Computed values

* ordered Mg$_{0.5}$Cd$_{0.25}$Zn$_{0.25}$O in No. 99: PBE (remark: without LO-TO splitting) highest zone-center phonon 555 cm⁻¹
* ZnGeN$_{2}$ (zinc germanium dinitride) in No. 156: PET-OMAD-S+D3(BJ) (machine-learned potential) (remark: without LO-TO splitting) highest zone-center phonon 777 cm⁻¹; vs experimental value: ZnGeN2 (Pna21): highest zone-centre phonon = 785.9 cm⁻¹ (single crystal, polarized micro-Raman)
* t-zirconium(IV) oxide, under uniaxial strain of -2.4% in the [001] direction: rigid-ion Morse (force field) (remark: doubtful: this method may have relaxed the cell to another structure than the given one; without LO-TO splitting) highest zone-center phonon 783 cm⁻¹; vs experimental value: unstrained ZrO2 (tetragonal, P42/nmc): highest zone-centre phonon = 648 cm⁻¹ (powder, Raman spectroscopy)
* ordered RuGe$_{0.25}$Si$_{0.75}$ in No. 146: MACE-MPA-0 (machine-learned potential) (remark: without LO-TO splitting) highest zone-center phonon 416 cm⁻¹
* ordered PbS$_{0.5}$Se$_{0.5}$ in No. 166, +1.5% equibiaxial strain in (0001): PBEsol (remark: without LO-TO splitting) highest zone-center phonon 185 cm⁻¹
* ClHgI in No. 115: PET-OMat-S+D3(BJ) (machine-learned potential) (remark: without LO-TO splitting) highest zone-center phonon 208 cm⁻¹
* ordered Hf$_{0.5}$Ti$_{0.5}$O$_{2}$ in No. 115: PBE (remark: without LO-TO splitting) highest zone-center phonon 686 cm⁻¹
* TiO$_{2}$ (titanium(IV) oxide) in No. 227, +1.2% equibiaxial strain in (001): PBEsol (remark: without LO-TO splitting) highest zone-center phonon 982 cm⁻¹; vs experimental value: unstrained TiO2 (rutile, P42/mnm): highest zone-centre phonon = 826 cm⁻¹ (B2g, highest Raman-active mode)
* NbY$_{2}$Zr in No. 25: PET-MAD-S 1.6 (machine-learned potential) (remark: doubtful: it relaxed to a cell whose proportions differ from the given one's by over 8%; without LO-TO splitting) highest zone-center phonon 173 cm⁻¹
* Pb$_{2}$Se$_{3}$Zn in No. 164: LDA (remark: without LO-TO splitting) highest zone-center phonon 163 cm⁻¹
* CaZn2N2 in P-3m1: PET-OMAD-S (machine-learned potential) (remark: without LO-TO splitting) highest zone-center phonon 463 cm⁻¹
* AlBO$_{3}$ (aluminium orthoborate) in No. 167, lattice parameters set to CrBO$_{3}$ values: PBEsol (remark: without LO-TO splitting) highest zone-center phonon 1186 cm⁻¹
* CoMo$_{3}$ in No. 71: EAM (force field) (remark: not the ground state; without LO-TO splitting) highest zone-center phonon 269 cm⁻¹
* ordered In$_{0.5}$Ga$_{0.5}$As in No. 156: PET-OMat-S (machine-learned potential) (remark: without LO-TO splitting) highest zone-center phonon 229 cm⁻¹
* ordered KInI$_{0.5}$Cl$_{0.5}$Br in No. 99: PBE (remark: without LO-TO splitting) highest zone-center phonon 135 cm⁻¹
* Sr3Ga in Fm-3m: SevenNet-l3i5 (machine-learned potential) (remark: without LO-TO splitting) highest zone-center phonon 102 cm⁻¹